Calculated properties

Measurements on CsAgSe4 (P212121) find a band gap of 1.63 eV (optical diffuse reflectance). hybrid DFT (HSE06) gives CsAgSe4 (P2_12_12_1, #19) a theoretical E_g^dir of 2.11 eV. hybrid DFT (HSE06) gives pyrochlore praseodymium stannate (remark: 4f levels left out) a theoretical E_g^dir of 4.46 eV and a theoretical electronic band gap E_g with SOC included of 4.45 eV. hybrid DFT (HSE06) predicts that CdIn4Sb4S (Cm, #8) has a theoretical E_g^dir of 0.47 eV and a theoretical electronic band gap E_g with SOC included of 0.31 eV. hybrid DFT (HSE06) gives Li2MgZrO4 (I-4m2, #119) a theoretical E_g^dir of 4.93 eV and a theoretical electronic band gap E_g with SOC included of 4.71 eV. hybrid DFT (HSE06) gives BaGe2P2 (P4_2mc, #105) a theoretical E_g^dir of 1.29 eV and a theoretical electronic band gap E_g with SOC included of 1.24 eV. hybrid DFT (HSE06) gives AgAsO3 (C2/c, #15) a theoretical E_g^dir of 2.51 eV. hybrid DFT (HSE06) gives erbium hafnate (Er2Hf2O7) (Fd-3m, #227) (remark: 4f levels left out) a theoretical E_g^dir of 4.44 eV and a theoretical electronic band gap E_g with SOC included of 4.36 eV. hybrid DFT (HSE06) gives Ga2TeS2 (I4_1md, #109) a theoretical E_g^dir of 3.17 eV, a theoretical electronic band gap E_g with SOC included of 2.96 eV, a ρ of 4.17 g/cc and an energy relative to competing phases of -22 meV per atom. hybrid DFT (HSE06) predicts that SrSi2O5 (Cmce, #64) has a theoretical E_g^dir of 6.30 eV, a ρ of 4.52 g/cc and an energy relative to competing phases of 151 meV per atom. hybrid DFT (HSE06) predicts that Sc2TeSe2 (Immm, #71) has a theoretical E_g^dir of 2.11 eV, a ρ of 4.62 g/cc and an energy relative to competing phases of 34 meV per atom. hybrid DFT (HSE06) gives Cu2MgIn2S5 (I-42d, #122) a theoretical E_g^dir of 1.60 eV and a theoretical electronic band gap E_g with SOC included of 1.59 eV. DFT (r2SCAN) predicts that sodium trivanadate (NaV3O8) (P2_1/m, #11) has a theoretical E_g^dir of 2.44 eV. hybrid DFT (HSE06) predicts that alpha-Ga4GeO8 (C2/m) has a theoretical E_g^dir of 4.27 eV. hybrid DFT (HSE06) gives MgHfO3 (R3c) a theoretical E_g^dir of 6.98 eV and a theoretical electronic band gap E_g with SOC included of 6.94 eV. hybrid DFT (HSE06) predicts that KCuPtSe5 (P2_1/m, #11) has a theoretical E_g^dir of 2.00 eV. hybrid DFT (HSE06) predicts that Hg2Nb2O7 (Fd-3m) has a theoretical E_g^dir of 2.65 eV, a ρ of 8.13 g/cc and an energy relative to competing phases of 4 meV per atom. hybrid DFT (HSE06) gives Ag2ZnSnTe3S (Cm) a theoretical E_g^dir of 0.46 eV and a theoretical electronic band gap E_g with SOC included of 0.36 eV. hybrid DFT (HSE06) predicts that Ba2MoO5 (Pnma, #62) has a theoretical E_g^dir of 3.52 eV. HSE06+D3 predicts that PbSnTeSe (R3m, #160) has a theoretical E_g^dir of 0.34 eV, a ρ of 7.61 g/cc and an energy relative to competing phases of 29 meV per atom. In experiments on Ag2PbGeS4 (Ama2), the band gap is 1.82 eV (absorption onset). hybrid DFT (HSE06) predicts that Ag2PbGeS4 (Ama2, #40) has a theoretical E_g^dir of 2.34 eV. hybrid DFT (HSE06) gives Mg2SeS (R-3m, #166) a theoretical E_g^dir of 3.71 eV and a theoretical electronic band gap E_g with SOC included of 2.75 eV. hybrid DFT (HSE06) predicts that LuAgSe2 (P2_12_12_1, #19) has a theoretical E_g^dir of 2.01 eV. hybrid DFT (HSE06) gives Mg2GaSbN4 (Pmn2_1, #31) a theoretical E_g^dir of 2.68 eV. Experimentally, Sr3Cu2Sc2O5S2 (I4/mmm) has a band gap of 3.14 eV (undoped). PBE0 predicts that Sr3Cu2Sc2O5S2 (I4/mmm) has a theoretical E_g^dir of 3.76 eV, a ρ of 4.82 g/cc and an energy relative to competing phases of 21 meV per atom. hybrid DFT (HSE06) gives SnGeO4 (P-42_1m, #113) a theoretical E_g^dir of 3.09 eV, a theoretical electronic band gap E_g with SOC included of 3.09 eV, a ρ of 6.67 g/cc and an energy relative to competing phases of 41 meV per atom. hybrid DFT (HSE06) gives Zn2AlO2N (Pca2_1, #29) a theoretical E_g^dir of 3.11 eV. HSE06+D3 gives scandium tellurate (Sc2TeO6) (P321, #150) a theoretical E_g^dir of 5.25 eV, a theoretical electronic band gap E_g with SOC included of 5.14 eV, a ρ of 5.01 g/cc and an energy relative to competing phases of -76 meV per atom. In the lab, SrCuO2 (Cmcm) shows an optical gap of 1.42 eV (roughly, for light polarised along the Cu–O chains, at 300 K, by optical absorption and photoreflectance, on a single crystal). DFT (r2SCAN) gives infinite-layer SrCuO2 a theoretical E_g^dir of 0.88 eV. In the lab, Zn3As2 (I41/acd) shows a band gap of 1.0 eV. In the lab, Zn3As2 (tetragonal) shows a band gap of 0.93 eV (300 K). hybrid DFT (HSE06) gives trizinc diarsenide (Zn3As2) (P4_2/nmc, #137) a theoretical E_g^dir of 0.61 eV and a theoretical electronic band gap E_g with SOC included of 0.52 eV. hybrid DFT (HSE06) gives HfZr2N4 (Pnma, #62) a theoretical E_g^dir of 0.66 eV, a ρ of 8.51 g/cc and an energy relative to competing phases of 78 meV per atom. hybrid DFT (HSE06) predicts that ZrSnO3 (Pbam, #55) has a theoretical E_g^dir of 3.20 eV, a ρ of 5.99 g/cc and an energy relative to competing phases of 173 meV per atom. hybrid DFT (HSE06) predicts that Mg2Sn2Sb3P (C2, #5) has a theoretical E_g^dir of 1.10 eV.